First-principles data

* lead(II,IV) oxide in P21/c: DFT-LDA G_VRH 22.11 GPa, VRH-averaged elastic modulus E 53.60 GPa, isotropic Poisson ratio (VRH) 0.212
* BeMgSe2 in I-42d: GGA-PBEsol formation energy from the elements -0.98 eV per atom
* AlScGa2O6 in C2/m, on the lattice of Lu2ScAlO6: HSE me* 0.33 m₀
* Zr2Mo2S5Te3 in P3m1, on the lattice of Mo2W2S5Te3: rVV10 magnetization M 0.04 Bohr magnetons per atom
* LiNaB2C2 in P-6m2, +2% uniaxial strain along [0001]: r²SCAN strain energy Es 2.158 meV/atom, uniaxial normal stress (compression negative) 4.164 GPa
* CaAg2Cl4 in C2/m: PET-OMAD-S (machine-learned potential) lowest optical phonon frequency at Γ (imaginary shown as negative) 33.78 cm⁻¹
* PdFe3 in Pmmn: r²SCAN magnetization M 2.32 Bohr magnetons per atom
* Pd5LuGe2 in Immm: PET-OMat-S (machine-learned potential) bulk modulus B 133 GPa
* InPt6Co in P4/mmm: DFT-LDA (remark: not the ground state) formation energy from the elements -0.18 eV per atom
* NbPd2Al in P4/mmm: GGA-PBEsol average DOS within approximately ±0.2 eV of the Fermi level 0.622 states/eV per atom, avg. Fermi velocity vF 4.730 10⁵ m/s, G_VRH 79.44 GPa, VRH-averaged elastic modulus E 209.8 GPa, C11 291.2 GPa, C12 121.8 GPa
* W2Nb3C5 in R-3m: GGA-PBEsol formation energy from the elements -0.31 eV per atom
* C3HClTe3 in P21/c, at 2 GPa: HSE06+D3(BJ) theoretical min. direct gap 1.476 eV, hole effective mass mh* harmonically averaged over directions 1.212 m₀
* HgAg2SiS4 in Pmn21: HSE theoretical min. direct gap 1.729 eV, median optical transition energy E_med 6.797 eV
* Al5InP3Sb3 in P3m1, +1.6% biaxial strain in the (0001) plane: r²SCAN relative change in the (0001) interplanar spacing -0.776 %
* V2MnBaK2O8 in P-3m1, -2% biaxial strain in the (11-20) plane: MACE-MPA-0 (machine-learned potential) average volume per atom 15.3 A^3/atom [measured: unstrained V2MnBaK2O8 (P-3m1): volume = 15.02 Å³/atom (293 K, diffraction)]
* IrNb3 in Pm-3n, +2.4% biaxial strain in the (111) plane, other dimensions held: HSE average DOS within approximately ±0.2 eV of the Fermi level 0.270 states/eV per atom
* Au2Cs4AsP in Amm2: HSE longest As bond length in the first coordination shell 2.512 Å
* Zr2GeAs3 in P-4m2: r2SCAN+rVV10 formation energy from the elements -0.93 eV per atom
* Ge2H12Al2N2 in P21/c: HSE theoretical energy band gap 4.43 eV
* Al2W3Ti3C4 in P3m1: WC average DOS within approximately ±0.4 eV of the Fermi level 0.388 states/eV per atom
* InKSe2 in R-3m: GGA-PBEsol average volume per atom 26.8 A^3/atom [measured: InKSe2 (C2/c): volume = 31.17 Å³/atom (diffraction)]
* ScCaSb2 in I4/mmm, +2.4% biaxial strain in the (001) plane: GGA-PBEsol average DOS within approximately ±0.2 eV of the Fermi level 0.719 states/eV per atom, mean in-plane normal stress in the tension-positive convention 2.097 GPa
* BiLa4As2Te in P2/m: r²SCAN average volume per atom 32.5 A^3/atom
* AlCuF6 in P-3, -0.8% biaxial strain in the (0001) plane: MACE-MPA-0+D3(BJ) (machine-learned potential) average volume per atom 11.4 A^3/atom